Calculated properties

compound; symmetry; functional; remark; result; experiment
SbPS4; P-1; hybrid DFT (HSE06); -; computed minimum direct band gap 2.75 eV; -
WO(PO4); C2/c; r2SCAN+U; -; computed minimum direct band gap 1.21 eV; -
ZnTa2N4; Fd-3m; hybrid DFT (HSE06); -; "computed minimum direct band gap 1.16 eV; density ρ 9.65 g/cc; formation energy with respect to competing phases 28 meV atom⁻¹"; -
La3YO6; R-3; SCAN; -; "computed minimum direct band gap 4.27 eV; computed band gap including spin-orbit coupling 4.23 eV"; -
ScAsTe; Pnma; hybrid DFT (HSE06); -; "computed minimum direct band gap 0.58 eV; computed band gap including spin-orbit coupling 0.47 eV"; -
Ba8As5H; C2; hybrid DFT (HSE06); -; computed minimum direct band gap 1.89 eV; -
Ba3In2O6; I4/mmm; hybrid DFT (HSE06); -; "computed minimum direct band gap 2.89 eV; density ρ 6.44 g/cc; formation energy with respect to competing phases -7 meV atom⁻¹"; -
MgCdTe2; P-4m2; hybrid DFT (HSE06); -; computed minimum direct band gap 2.31 eV; -
WSeS; P-3m1; hybrid DFT (HSE06); -; computed minimum direct band gap 2.15 eV; WSeS (alloy, P63/mmc): optical gap 1.77 eV (1 layer, micro-photoluminescence peak)
Sc2S3; Fddd; hybrid DFT (HSE06); -; computed minimum direct band gap 2.02 eV; band gap 2.8 eV
FeCrO3; R-3; DFT (r2SCAN); -; computed minimum direct band gap 0.93 eV; FeCrO3 (alloy, R-3c): band gap 1.67 eV (diffuse reflectance at room temperature)
Mg2InSbN4; Pmn2_1; hybrid DFT (HSE06); -; computed minimum direct band gap 2.24 eV; -
TlSe-type TlInSe2; -; hybrid DFT (HSE06); -; computed minimum direct band gap 1.11 eV; smallest direct gap 1.36 eV (TlSe type, single crystal, forbidden direct transition, extrapolated to zero pressure, optical absorption)
Na2P; C2/m; DFT (r2SCAN); -; computed minimum direct band gap 0.29 eV; -
Li6NBr3; P2_1/c; hybrid DFT (HSE06); -; computed minimum direct band gap 3.48 eV; -
Sr3(SeO3)2Cl2; C2; hybrid DFT (HSE06); -; computed minimum direct band gap 5.69 eV; -
NaCuO; I4/mmm; hybrid DFT (HSE06); -; computed minimum direct band gap 2.82 eV; -
Bi2FeO6; C2/c; hybrid DFT (HSE06); -; computed minimum direct band gap 2.01 eV; -
ZnInPSe; R3m; hybrid DFT (HSE06); -; "computed minimum direct band gap 1.76 eV; computed band gap including spin-orbit coupling 1.70 eV"; -
yavapaiite-type BaGe(PO4)2; -; r2SCAN0; -; "computed minimum direct band gap 8.14 eV; density ρ 4.30 g/cc; formation energy with respect to competing phases -44 meV atom⁻¹"; -
MgHg2Se3; Imm2; hybrid DFT (HSE06); -; "computed minimum direct band gap 0.97 eV; computed band gap including spin-orbit coupling 0.87 eV"; -
CdZnSeS; R3m; hybrid DFT (HSE06); -; computed minimum direct band gap 2.23 eV; Cd0.5Zn0.5S0.5Se0.5 (wurtzite, P63mc): band gap 2.45 eV (film, 300 K, optical transmission)
rhombohedral V2O3; -; hybrid DFT (HSE06); -; computed minimum direct band gap 1.83 eV; V2O3 (monoclinic, antiferromagnetic insulator, C2/c): band gap 0.75 eV (single crystal, optical conductivity)
monoclinic double perovskite Sr2MnTeO6; -; r2SCAN+U; -; computed minimum direct band gap 1.78 eV; -
Sr2GdRuO6; P2_1/c; hybrid DFT (HSE06); -; computed minimum direct band gap 2.51 eV; -
Sr2CoSi2O7; C2/c; r2SCAN+U; -; computed minimum direct band gap 3.65 eV; -
half-Heusler PrPdBi; -; DFT (r2SCAN); 4f levels left out; computed minimum direct band gap 0.52 eV; -
K4BaSb2; R-3m; hybrid DFT (HSE06); -; computed minimum direct band gap 1.38 eV; -
Te2Se; P63mc; hybrid DFT (HSE06); -; computed minimum direct band gap 0.85 eV; -
AcSb; Fm-3m; hybrid DFT (HSE06); -; computed minimum direct band gap 0.68 eV; -
Si2ON2; Cmc2_1; hybrid DFT (HSE06); -; computed minimum direct band gap 6.60 eV; -
Na3BN2; P2_1/c; hybrid DFT (HSE06); -; computed minimum direct band gap 3.05 eV; -